Simulation summary

At the r2SCAN level, Sc4Sb2O [I4/mmm, #139] shows an average volume per atom of 20.0 Å3/atom.
At the r2SCAN level, ZnLuKS3 [Cmcm, #63] shows an average volume per atom of 23.9 Å3/atom.
At the r2SCAN level, WRh2Pt [Ama2] shows an average volume per atom of 14.4 Å3/atom.
At the r2SCAN level, GaAu2Ag2Mg [Pmc21, #26] shows an average volume per atom of 17.6 Å3/atom.
At the r2SCAN level, CaLaZn2Ga2 [P-3m1] shows an average volume per atom of 22.3 Å3/atom.
According to r2SCAN, WNb4Ta5 [P4/mmm, #123] has an average volume per atom of 17.8 Å3/atom.
At the r2SCAN+rVV10 level, AcCe2Cs3Se6 [C2/m, #12] shows an average volume per atom of 36.0 Å3/atom.
According to r2SCAN+rVV10, ZrTl2I4Br2 [C2/m, #12] has an average volume per atom of 36.7 Å3/atom.
At the r2SCAN+rVV10 level, C7H7IO [Pca21, #29] shows an average volume per atom of 11.3 Å3/atom.
At the r2SCAN+rVV10 level, C14H11Br2N [P21, #4] shows an average volume per atom of 10.6 Å3/atom.
According to r2SCAN+rVV10, Rb2MgAt4 [I4/mmm] has an average volume per atom of 46.5 Å3/atom.
At the r2SCAN level, Pt3MgLa2Ge4 [P-4m2, #115] shows an average volume per atom of 19.9 Å3/atom.
At the r2SCAN level, Cu2Pd13 [P-1, #2] shows an average volume per atom of 14.6 Å3/atom.
According to r2SCAN+rVV10, TcCs2Br5F [I4mm, #107] has an average volume per atom of 32.4 Å3/atom.
At the r2SCAN level, ScSb [Pm-3m] shows an average volume per atom of 23.7 Å3/atom. When ScSb (Fm-3m) is measured, the volume is 25.05 Å³/atom (diffraction).
At the r2SCAN level, ZnTiS3O12 [R3c, #161] shows an average volume per atom of 13.6 Å3/atom.
According to r2SCAN, BaBF5 [Amm2, #38] has an average volume per atom of 13.7 Å3/atom.
According to r2SCAN, AuY2Si2 [C2/m, #12] has an average volume per atom of 20.5 Å3/atom.
At the r2SCAN level, Ga2NiY8 [C2/m, #12] shows an average volume per atom of 26.6 Å3/atom.
At the r2SCAN level, Zn4AuAg [F-43m, #216] shows an average volume per atom of 14.9 Å3/atom.
According to r2SCAN, CaNi6Al12 [R-3m] has an average volume per atom of 15.0 Å3/atom.
At the r2SCAN level, Y8As4PSe3 [R-3m, #166] shows an average volume per atom of 24.2 Å3/atom.
At the r2SCAN+U+rVV10 level, Tl3Cr2Cl7 [I4/mmm] shows an average volume per atom of 25.6 Å3/atom.
At the r2SCAN level, Cu5Pd2Mn [Pbam, #55] shows an average volume per atom of 12.8 Å3/atom.